As measured, ZrNBr (Pmmn) has a volume of 21.37 Å³/atom (diffraction). At the r²SCAN+D3(BJ) level, FeOCl-type zirconium nitride bromide shows a volume per atom of 21.5 Å³ per atom.
According to MACE-MPA-0 (machine-learned potential), MnBiSe2I (C2/m) has a volume per atom of 28.5 Å³ per atom.
According to PET-OMat-S (machine-learned potential), In₅P₂AsSb₂ (Cm) has a volume per atom of 30.9 Å³ per atom.
Experiment gives In2S3 (R-3c) a volume of 21.83 Å³/atom (diffraction). According to r2SCAN meta-GGA, epsilon-indium sulfide has a volume per atom of 22.3 Å³ per atom.